1. rhombohedral LAO: GW (G0W0 from PBE) calculated direct band gap 5.893 eV; vs measured: band gap 5.6 eV (single crystal, optical measurement)
2. orthorhombic Ba2O6TiZr [Pmm2]: DFT-LDA calculated direct band gap 2.662 eV
3. CuInGeS4 [I-4]: DFT (PBE) calculated direct band gap 1.092 eV
4. trigonal CdTe2Zn [P3m1], at 6 GPa: DFT (PBEsol) calculated direct band gap 1.017 eV
5. rhombohedral Mg5Se2Te3 [R-3m]: DFT (PBE) (remark: doubtful: the cell isn't fully relaxed) calculated direct band gap 0.981 eV
6. orthorhombic Br2CaCsI [Pmma]: r2SCAN+D4 calculated direct band gap 4.471 eV
7. GaBN2 [Pmm2], at 1.5 GPa: GW (G0W0 from PBE) calculated direct band gap 3.791 eV
8. tetragonal CdO2Sn [P4mm]: DFT (PBE) calculated direct band gap 1.240 eV
9. tetragonal Ge2SSe [P4/nmm]: optB86b-vdW calculated direct band gap 0.592 eV; vs measured: Ge2SSe (alloy, Pnma): smallest direct gap 1.38 eV (polarised absorption and photoreflectance)
10. altaite (lead telluride): DFT (PBEsol) calculated direct band gap 0.612 eV; vs measured: smallest direct gap 0.32 eV (rocksalt, 300 K)
11. rhombohedral aluminum oxide [R3m], -1% biaxial strain in the (0001) plane: PBE0@PBE calculated direct band gap 6.592 eV; vs measured: unstrained Al2O3 (α, R-3c): band gap 8.8 eV (direct)
12. monoclinic Ge2HfN8Si3 [C2], -2% biaxial strain in the (001) plane: HSE06@PBE calculated direct band gap 3.268 eV